Computed values

| Formula | Space group | System | Theory | Result | expt. |
|---|---|---|---|---|---|
| Sn4CdSe2Te3 | R3m | - | hybrid DFT (HSE06) | calculated Eg^dir 0.461 eV | - |
| C6H2Cl2O4 | P21/c | (001) biaxial strain, ε∥ = +2%, ε⊥ = 0 | HSE06+D3 | calculated Eg^dir 2.130 eV; ΔE vs. the undeformed cell 0.437 meV/atom; mean biaxial stress (tension positive) 0.618 GPa | - |
| Hg2Zn3Se4Te | R3m | - | hybrid DFT (HSE06) | calculated Eg^dir 0.698 eV | - |
| lead metastannate (PbSnO3) | I4/mcm | +1.5% biaxial strain parallel to (001) | LAK | calculated Eg^dir 2.803 eV | unstrained PbSnO3 (Fd-3m): band gap 2.8 eV (powder, UV-vis diffuse reflectance) |